Simulation summary

WSSe [P-3m1], +2% uniaxial strain along [11-20] by DFT (LDA) => calculated smallest direct gap 1.600 eV [measured: WSSe (alloy, P63/mmc): optical gap = 1.77 eV (1 layer, micro-photoluminescence peak)]
W5Mo3 [P2], under +1.12% shear between [001] and [010] by DFT (PBE) => density of states within about 0.2 eV of the Fermi level 0.507 states/eV per atom, energy relative to the unstrained cell 0.857 meV/atom, shear stress 1.504 GPa
Mg4SeTe3 [P3m1], biaxially strained by -1% in the (0001) plane by HSE06@PBE => calculated smallest direct gap 2.679 eV
PbSiGe2 [P-4m2] by DFT (PBE) (remark: doubtful) => density of states within about 0.2 eV of the Fermi level 0.094 states/eV per atom
Sc5Ga2N7 [R-3m] by WC => hole mass (harmonic mean over directions) 0.671 m_e
Zr3GeO8 [Immm], +2% uniaxial strain along [010] by PBE0@PBE => calculated smallest direct gap 4.580 eV
Ni [Fm-3m] by DFT (r2SCAN) => magnetic moment 0.73 μB/atom [measured: saturation moment per atom = 0.606 μB (at absolute zero)]
Zn3P2O8 [C2/c] by vdW-DF2 (remark: doubtful) => hole mass (harmonic mean over directions) 3.617 m_e
GaPO4 [I-4], uniaxial [110] strain of +3.6% by DFT (PBEsol) => electron effective mass 0.57 m_e
TiMoSi4 [F222], +2% strain along [100], no Poisson relaxation by DFT (LDA) => density of states within about 0.2 eV of the Fermi level 0.398 states/eV per atom
InGaTe3 [R32] by DFT (r2SCAN) => volume 30.4 Å³/atom
HInO2 [Pmn21] by DFT (PBE) => calculated smallest direct gap 2.266 eV [measured: optical gap = 3.7 eV (at an unstated temperature, by diffuse reflectance, on a powder)]
ReSSe [P-6m2] by DFT (LDA) => formation energy -0.30 eV/atom
Mn2NiAuSb2 [R3m] by DFT (PBEsol) => density of states within about 0.2 eV of the Fermi level 0.272 states/eV per atom, spin polarisation near the Fermi level 30.24 %, largest spin moment on one atom 3.875 μB
HfSe2, 2D form by DFT (PBEsol) => electron affinity 5.02 eV
TiCo2Al [P4/mmm] by DFT (PBE) => density 6.386 g/cm³, mean distance to the nearest neighbour 2.533 Å, lattice constant a 2.951 Å, lattice constant c 5.754 Å, mean distance from the Ti site to its 12 nearest neighbours 2.659 Å
TiCuW2 [R3m] by SCAN (remark: doubtful: it includes the strain energy of another functional's geometry) => formation energy 0.36 eV/atom
antiperovskite Mn3GaC by DFT (r2SCAN) (remark: doubtful) => volume 12.5 Å³/atom [measured: volume = 11.83 Å³/atom (diffraction)]
NaFeAs [P4/nmm], uniaxial [001] strain of +1% by PET-OMat-S (machine-learned potential) => volume 18.2 Å³/atom
InGa2As3 [Imm2], biaxially strained by -0.5% in the (010) plane by HSEsol => calculated smallest direct gap 0.857 eV
cubic PbHfO3 [Pm-3m], at 2 GPa by DFT (PBE) => electron effective mass 0.27 m_e
YSc3AlN5 [Cm], biaxially strained by +1% in the (010) plane by DFT (PBEsol) => strain normal to the (010) plane -0.640 %
ScTaSe2Te2 [P-6m2], lattice parameters set to ScVSe2Te2 values by PBE+D3(BJ) => density of states within about 0.2 eV of the Fermi level 0.849 states/eV per atom
Pb3SnF10 [Pmmm] by PET-MAD-S 1.6 (machine-learned potential) => formation energy -2.56 eV/atom